First-principles data

CsBa2O6At (space group R-3) by DFT-HSE06 → calculated band gap 3.02 eV
CdPb3Sn2S6 (space group Pm), at 3 GPa by HSEsol → calculated band gap 0.00 eV
Cd2Cu2MgSr (space group P-3m1, #164) by DFT-HSE06 → calculated band gap 0.00 eV
beta-cristobalite-type germania (space group I-42d, #122) by DFT-HSE06 → calculated band gap 5.74 eV; vs measured: GeO2 (rutile, P42/mnm): band gap 4.68 eV (10 K, optical absorption)
CuPtTi4 (space group P4/mmm, #123), constrained to the Ti4PtAg lattice by DFT (LDA) → calculated band gap 0.00 eV
lanthanum tantalate (LaTaO4) (space group I4_1/a, #88) by DFT-HSE06 → calculated band gap 6.38 eV
YNiSi (space group P-6m2) by DFT-HSE06 → calculated band gap 0.00 eV
Pt2Ir2Sr4CN3 (space group Fmmm, #69) by r²SCAN+SOC → calculated band gap 0.00 eV
Ca2SiAl (space group Cmcm, #63), constrained to the Ca2GaAl lattice by DFT-HSE06 → calculated band gap 0.00 eV
ordered Mg0.2Zn0.8Se0.6Te0.4 (space group R3m, #160), (0001)-plane biaxial strain: -2% by rev-vdW-DF2 → calculated band gap 0.42 eV
CuAg2 (space group I4/mmm, #139) by DFT-HSE06 → calculated band gap 0.00 eV
NaBaAs (space group F-43m) by DFT-r2SCAN → calculated band gap 1.37 eV
InSr2SbO6 (space group C2/m, #12) by DD-RSH-CAM+SOC → calculated band gap 5.08 eV; vs measured: InSr2SbO6 (P21/c): optical gap 4.0 eV (roughly, leaving aside a weak absorption at lower energies, at room temperature, by diffuse reflectance, on a powder)
zirconium germanate (ZrGeO4) (space group I4_1/amd, #141), (001)-plane biaxial strain: -1% by DFT-PBEsol → calculated band gap 4.29 eV
CdCaCs2Sb2 (space group P-4m2, #115) by DFT-PBEsol → calculated band gap 0.71 eV
ordered Zr0.25Ti0.75S2 (space group R-3m, #166), under 3 GPa by GFN1-xTB (tight binding) (remark: doubtful: the gap is so narrow that the bands may be crossed or inverted) → calculated band gap 0.11 eV